With HSE06, we obtain for Zn4Sn3SiP8 in C2 (-1.2% biaxial strain parallel to (001)) a lattice parameter along the a axis of 7.820 Å, a b of 10.99 Å, a c lattice constant of 7.977 Å, a theoretical density of 4.329 g/cm^3, a mean nearest-neighbour distance of 2.351 Å and a shortest Sn–neighbor distance in the first coordination shell of 2.468 Å.

With HSE06+D3, we obtain for C6H6N2O4S in Cc a lattice parameter along the a axis of 7.350 Å, a b of 14.45 Å, a c lattice constant of 7.268 Å, a theoretical density of 1.743 g/cm^3, a mean nearest-neighbour distance of 1.179 Å and a conventional unit cell angle β of 93.51 degrees.

With r2SCAN, we obtain for In3GaAs4 in I4/mmm (external pressure of 1 GPa) a lattice parameter along the a axis of 5.592 Å, a c lattice constant of 11.15 Å, a theoretical density of 6.802 g/cm^3, a mean nearest-neighbour distance of 2.733 Å, a shortest Ga–neighbor distance in the first coordination shell of 2.640 Å and a longest Ga–neighbour distance in the first coordination sphere of 2.796 Å.

With r2SCAN, we obtain for La7YO12 in Pm (external pressure of 6 GPa) a lattice parameter along the a axis of 6.156 Å, a b of 3.523 Å, a c lattice constant of 13.60 Å, a theoretical density of 7.056 g/cm^3, a mean nearest-neighbour distance of 2.378 Å and a shortest Y–neighbor distance in the first coordination shell of 2.305 Å.

Calculations on zirconium molybdate in P-3m1 (uniaxial [1-100] strain of -1%) with HSE06+D3 yield a lattice parameter along the a axis of 5.825 Å, a c lattice constant of 6.119 Å, a theoretical density of 3.769 g/cm^3, a mean nearest-neighbour distance of 1.770 Å, a shortest Zr–neighbor distance in the first coordination shell of 2.069 Å and a longest Zr–neighbour distance in the first coordination sphere of 2.073 Å. Experiment gives unstrained ZrMo2O8 (monoclinic, C2/c) a density of 4.771 g/cm³ (powder, X-ray density, X-ray diffraction).

With r2SCAN+D3(BJ), we obtain for ZrW2MoSe3S5 in Pm (uniaxial [100] strain of +1%) a lattice parameter along the a axis of 5.811 Å, a b of 3.286 Å, a c lattice constant of 12.60 Å, a theoretical density of 6.574 g/cm^3, a mean nearest-neighbour distance of 2.458 Å and a shortest Zr–neighbor distance in the first coordination shell of 2.482 Å.

With r2SCAN, we obtain for Rh5Al3 in Cmmm (+2% biaxial strain parallel to (010)) a lattice parameter along the a axis of 6.501 Å, a b of 8.138 Å, a c lattice constant of 4.176 Å, a theoretical density of 8.952 g/cm^3, a mean nearest-neighbour distance of 2.578 Å and a shortest Rh–neighbor distance in the first coordination shell of 2.547 Å.

Calculations on W2CrSe4Te2 in P3m1 (at 8 GPa) with r2SCAN+rVV10 yield a lattice parameter along the a axis of 3.265 Å, a c lattice constant of 19.31 Å, a theoretical density of 9.228 g/cm^3, a mean nearest-neighbour distance of 2.529 Å, a shortest W–neighbor distance in the first coordination shell of 2.513 Å and a longest W–neighbour distance in the first coordination sphere of 2.515 Å.

Calculations on K2Li2HfSe4 in C2/m with HSE06 yield a lattice parameter along the a axis of 14.98 Å, a b of 4.032 Å, a c lattice constant of 7.738 Å, a theoretical density of 4.443 g/cm^3, a mean nearest-neighbour distance of 2.689 Å and a conventional unit cell angle β of 110.3 degrees.

Calculations on Zr3Ti3C2N4 in Pmm2 (uniaxial [010] strain of -2.4%) with r2SCAN yield a lattice parameter along the a axis of 3.168 Å, a b of 4.370 Å, a c lattice constant of 9.528 Å, a theoretical density of 6.262 g/cm^3, a mean nearest-neighbour distance of 2.163 Å and a shortest N–neighbor distance in the first coordination shell of 2.149 Å.

With r2SCAN, we obtain for Cu3Sn in P63/mmc (-2.4% biaxial strain in the (11-20) plane) a lattice parameter along the a axis of 5.487 Å, a c lattice constant of 4.141 Å, a theoretical density of 9.271 g/cm^3, a mean nearest-neighbour distance of 2.579 Å, a shortest Cu–neighbor distance in the first coordination shell of 2.547 Å and a longest Cu–neighbour distance in the first coordination sphere of 3.127 Å. As measured, unstrained Cu3Sn (phase not stated) has a density of 8.9 g/cm³ (298 K).

With PBEsol, we obtain for MnPt2Pd8 in C2/m (ferromagnetic order) a lattice parameter along the a axis of 13.95 Å, a b of 3.881 Å, a c lattice constant of 6.119 Å, a theoretical density of 13.48 g/cm^3, a mean nearest-neighbour distance of 2.708 Å and a conventional unit cell angle β of 105.3 degrees.

Calculations on zinc diselenide in Fm-3m with r2SCAN yield a lattice parameter along the a axis of 6.354 Å, a theoretical density of 5.782 g/cm^3 and a mean nearest-neighbour distance of 2.751 Å.

Calculations on W5Ta in P4/mmm (+1% biaxial strain in the (001) plane) with r2SCAN yield a lattice parameter along the a axis of 3.219 Å, a c lattice constant of 9.524 Å, a theoretical density of 18.52 g/cm^3, a mean nearest-neighbour distance of 2.765 Å, a shortest Ta–neighbor distance in the first coordination shell of 2.801 Å and a longest Ta–neighbour distance in the first coordination sphere of 2.801 Å.

With r2SCAN, we obtain for HfTa2VC3 in R3m (+1% biaxial strain in the (0001) plane) a lattice parameter along the a axis of 3.151 Å, a c lattice constant of 30.09 Å, a theoretical density of 12.08 g/cm^3, a mean nearest-neighbour distance of 2.174 Å, a shortest Ta–neighbor distance in the first coordination shell of 2.218 Å and a longest Ta–neighbour distance in the first coordination sphere of 2.310 Å.

Calculations on Cd2Zn4STe2Se3 in Cm (-3% biaxial strain parallel to (001)) with HSE06 yield a lattice parameter along the a axis of 21.19 Å, a b of 4.086 Å, a c lattice constant of 7.397 Å, a theoretical density of 5.521 g/cm^3, a mean nearest-neighbour distance of 2.467 Å and a shortest S–neighbor distance in the first coordination shell of 2.314 Å.

With r2SCAN, we obtain for Ru4RhNi in P3m1 a lattice parameter along the a axis of 2.683 Å, a c lattice constant of 12.63 Å, a theoretical density of 11.94 g/cm^3, a mean nearest-neighbour distance of 2.586 Å, a shortest Rh–neighbor distance in the first coordination shell of 2.645 Å and a longest Rh–neighbour distance in the first coordination sphere of 2.698 Å.

Calculations on Ta8Nb3 in C2/m with r2SCAN yield a lattice parameter along the a axis of 15.54 Å, a b of 4.662 Å, a c lattice constant of 5.489 Å, a theoretical density of 14.42 g/cm^3, a mean nearest-neighbour distance of 2.838 Å and a conventional unit cell angle β of 90.22 degrees.

Calculations on AsSb in C2/m with r2SCAN+D3(BJ) yield a lattice parameter along the a axis of 7.682 Å, a b of 4.045 Å, a c lattice constant of 7.008 Å, a theoretical density of 6.287 g/cm^3, a mean nearest-neighbour distance of 2.621 Å and a conventional unit cell angle β of 107.4 degrees. In experiments on AsSb (hexagonal, R-3m), the density is 6 g/cm³ (298 K).

Calculations on ferroelectric thiourea (CH4N2S) (external pressure of 2 GPa) with HSE06+D3 yield a lattice parameter along the a axis of 8.195 Å, a b of 5.294 Å, a c lattice constant of 6.989 Å, a theoretical density of 1.667 g/cm^3, a mean nearest-neighbour distance of 1.137 Å and a shortest N–neighbor distance in the first coordination shell of 1.011 Å. When CH4N2S (Pmc21) is measured, a = 8.519 Å (123 K, diffraction, on the paper's own axes).

With r2SCAN, we obtain for Mg2NiGaO6 in R3 (+0.5% biaxial strain parallel to (0001)) a lattice parameter along the a axis of 5.044 Å, a c lattice constant of 13.06 Å, a theoretical density of 4.727 g/cm^3, a mean nearest-neighbour distance of 1.910 Å, a shortest O–neighbor distance in the first coordination shell of 1.863 Å and a longest O–neighbour distance in the first coordination sphere of 2.116 Å.

Calculations on CsRbNaYCl6 in F-43m with r2SCAN yield a lattice parameter along the a axis of 10.67 Å, a theoretical density of 2.969 g/cm^3 and a mean nearest-neighbour distance of 2.861 Å.

Calculations on MgZn3STe3 in Amm2 (uniaxial [100] strain of +2%) with HSE06 yield a lattice parameter along the a axis of 4.359 Å, a b of 8.555 Å, a c lattice constant of 11.97 Å, a theoretical density of 4.726 g/cm^3, a mean nearest-neighbour distance of 2.564 Å and a shortest Zn–neighbor distance in the first coordination shell of 2.422 Å.

With r2SCAN, we obtain for NbWSi2C4 in P3m1 a lattice parameter along the a axis of 3.147 Å, a c lattice constant of 11.06 Å, a theoretical density of 6.669 g/cm^3 and a mean nearest-neighbour distance of 1.939 Å.

Calculations on Zr2WSi2 in P4/mbm (+1.6% biaxial strain parallel to (001)) with r2SCAN yield a lattice parameter along the a axis of 6.805 Å, a c lattice constant of 3.744 Å, a theoretical density of 8.093 g/cm^3, a mean nearest-neighbour distance of 2.585 Å, a shortest Si–neighbor distance in the first coordination shell of 2.453 Å and a longest Si–neighbour distance in the first coordination sphere of 2.799 Å.

With r2SCAN, we obtain for Ni3Te4 in R-3m a lattice parameter along the a axis of 3.761 Å, a c lattice constant of 35.34 Å, a theoretical density of 7.899 g/cm^3, a mean nearest-neighbour distance of 2.589 Å, a shortest Te–neighbor distance in the first coordination shell of 2.535 Å and a longest Te–neighbour distance in the first coordination sphere of 2.688 Å.

Calculations on MgGaF5 in C2/c (-1.2% biaxial strain parallel to (100)) with HSE06 yield a lattice parameter along the a axis of 8.413 Å, a b of 5.930 Å, a c lattice constant of 7.370 Å, a theoretical density of 3.821 g/cm^3, a mean nearest-neighbour distance of 1.869 Å and a shortest F–neighbor distance in the first coordination shell of 1.826 Å.

Calculations on AlPSiS in P3m1 with HSE06+D3 yield a lattice parameter along the a axis of 3.538 Å, a c lattice constant of 7.943 Å, a theoretical density of 2.277 g/cm^3 and a mean nearest-neighbour distance of 2.279 Å.

With r2SCAN+D3(BJ), we obtain for HfTaS2Se2 in C2/m (-0.75% biaxial strain parallel to (100)) a lattice parameter along the a axis of 13.59 Å, a b of 3.504 Å, a c lattice constant of 6.102 Å, a theoretical density of 7.332 g/cm^3, a mean nearest-neighbour distance of 2.524 Å and a shortest S–neighbor distance in the first coordination shell of 2.480 Å.

With r2SCAN, we obtain for Ta3Sn in Pm-3n a lattice parameter along the a axis of 5.299 Å, a theoretical density of 14.77 g/cm^3, a mean nearest-neighbour distance of 2.728 Å, a shortest Sn–neighbor distance in the first coordination shell of 2.962 Å and a longest Sn–neighbour distance in the first coordination sphere of 2.962 Å. Experimentally, Ta3Sn (Pm-3n) has a = 5.278 Å (beta-W type, polycrystal, X-ray diffraction).

With HSE06, we obtain for CsGeSbI6 in P312 a lattice parameter along the a axis of 7.748 Å, a c lattice constant of 8.823 Å, a theoretical density of 3.942 g/cm^3 and a mean nearest-neighbour distance of 3.112 Å.

With HSE06+D3, we obtain for In3Ga5Se5S3 in P3m1 a lattice parameter along the a axis of 3.796 Å, a c lattice constant of 32.89 Å, a theoretical density of 4.792 g/cm^3, a mean nearest-neighbour distance of 2.478 Å, a shortest S–neighbor distance in the first coordination shell of 2.393 Å and a longest S–neighbour distance in the first coordination sphere of 2.497 Å.